Computed values

When monoclinic NaLi₂Bi₃S₆ in C2/m is calculated with PBE, the cell volume per atom is 22.7 Å³ per atom. When monoclinic Zr₃WCoRuSi₃ in Pm is calculated with MACE-MPA-0 (machine-learned potential), the cell volume per atom is 15.9 Å³ per atom. We ran MACE-MPA-0 (machine-learned potential) on InSb and found that its cell volume per atom is 36.1 Å³ per atom. Measurements on it find a volume of 33.85 Å³/atom (diffraction). We ran PBE on orthorhombic PtPdAuIn in Pmm2 and found that its cell volume per atom is 17.2 Å³ per atom. We ran PET-OMat-S (machine-learned potential) on trigonal Hg₈Se₃STe₄ in P3m1 and found that its cell volume per atom is 33.4 Å³ per atom. When MoPt2-type VNi₂ is calculated with LDA, the cell volume per atom is 10.7 Å³ per atom. When it is measured, the volume is 11.57 Å³/atom (diffraction). When orthorhombic TiSi in Cmmm is calculated with PET-MAD-S 1.6 (machine-learned potential), the cell volume per atom is 14.5 Å³ per atom. When pyrite-type SnO₂ is calculated with SevenNet-0 (machine-learned potential), the cell volume per atom is 11.6 Å³ per atom. Experiment gives SnO2 (P42/mnm) a volume of 11.92 Å³/atom (diffraction). We ran rSCAN on AlAs and found that its cell volume per atom is 22.9 Å³ per atom. In the lab, it shows a volume of 22.67 Å³/atom (diffraction). When monoclinic GaAl₅Sb₄As₂ in Pm is calculated with PBE, the cell volume per atom is 27.8 Å³ per atom. We ran PBEsol on orthorhombic CoNiB in Fmmm and found that its cell volume per atom is 8.4 Å³ per atom. When Sc2GaN3 in I4/mmm is calculated with PBEsol, the cell volume per atom is 10.7 Å³ per atom. We ran PBE on tetragonal Ni₃Cu₂Al₅ in P4/mmm and found that its cell volume per atom is 12.6 Å³ per atom. When monoclinic ordered Cd₀.₅Zn₀.₅Se in Cm is calculated with PBEsol, the cell volume per atom is 25.2 Å³ per atom. We ran PBE+D3 on hexagonal Al₄AsPS₃ in P6̄m2 and found that its cell volume per atom is 19.2 Å³ per atom. When CrB-type CaSi is calculated with PBE, the cell volume per atom is 23.7 Å³ per atom. Measurements on it find a volume of 24.22 Å³/atom (diffraction). When monoclinic Hf₆CoNi₃Si₆ in Cm is calculated with SevenNet-l3i5 (machine-learned potential), the cell volume per atom is 15.3 Å³ per atom. When NaTaO3 in R3c is calculated with CHGNet 0.3.0 (machine-learned potential), the cell volume per atom is 12.2 Å³ per atom. Experiment gives NaTaO3 (Pnma) a volume of 12.54 Å³/atom (diffraction). When MnP-type NiSi in Pnma is calculated with SevenNet-0 (machine-learned potential), the cell volume per atom is 12.2 Å³ per atom. As measured, it has a volume of 12.15 Å³/atom (diffraction). When SiGe3C4 in P-43m is calculated with r2SCAN, the cell volume per atom is 11.6 Å³ per atom. We ran PET-OMat-S (machine-learned potential) on ZnSc2Se4 in Fd-3m and found that its cell volume per atom is 24.3 Å³ per atom. When rock-salt InN in Fm-3m is calculated with PBEsol, the cell volume per atom is 12.6 Å³ per atom. As measured, InN (P63mc) has a volume of 15.39 Å³/atom (diffraction). When rhombohedral ZrTaC₂ in R3̄m is calculated with PET-OMAD-S (machine-learned potential), the cell volume per atom is 11.7 Å³ per atom. We ran PBE on monoclinic YNbO₄ in P2₁ and found that its cell volume per atom is 12.3 Å³ per atom. Experiment gives YNbO4 (C2/c) a volume of 12.36 Å³/atom (diffraction).